Calculated properties

Calculations on CoNi3Si8 in C2/m (+1% uniaxial strain along [010]) with GFN1-xTB (tight binding) yield a volume per atom of 14.6 Å³ per atom.

With DFT (PBE), we obtain for ordered Ge0.75Si0.25 in P3m1, #156 a volume per atom of 22.8 Å³ per atom.

Calculations on Ba2BiSbO6 in Fm-3m with DFT (PBE) yield a volume per atom of 16.3 Å³ per atom. As measured, it has a volume of 15.79 Å³/atom (diffraction).

Calculations on TiTaNbCo9 in P4mm (+1.6% biaxial strain in the (001) plane) with DFT (PBEsol) yield a volume per atom of 11.5 Å³ per atom.

Calculations on NbW3S8 in Pmm2 with PBE+D3(BJ) yield a volume per atom of 17.6 Å³ per atom.

With rVV10, we obtain for ottemannite ditin trisulfide (biaxially strained by +2% in the (010) plane) a volume per atom of 25.3 Å³ per atom. In experiments on unstrained Sn2S3 (Pnma), the volume is 23.34 Å³/atom (diffraction).

Calculations on W4Se3Te5 in P3m1 (+1.6% biaxial strain in the (0001) plane) with rev-vdW-DF2 yield a volume per atom of 24.1 Å³ per atom.

Calculations on cubic SrTiO3 in Pm-3m with DFT (PBEsol) yield a volume per atom of 11.9 Å³ per atom. Measurements on SrTiO3 (Pm-3m) find a volume of 11.91 Å³/atom (diffraction).

With DFT (PBEsol), we obtain for collapsed tetragonal calcium iron arsenide (biaxially strained by -0.8% in the (110) plane) a volume per atom of 15.6 Å³ per atom.

With DFT (PBEsol), we obtain for trihafnium tetranitride in I-43d, #220 a volume per atom of 15.2 Å³ per atom.

Calculations on cubic BaTiO3 in Pm-3m with rSCAN yield a volume per atom of 12.8 Å³ per atom. Experiment gives BaTiO3 (Pm-3m) a volume of 13.61 Å³/atom (diffraction).

Calculations on SrPbF4 in R-3m with DFT (r2SCAN) yield a volume per atom of 16.5 Å³ per atom.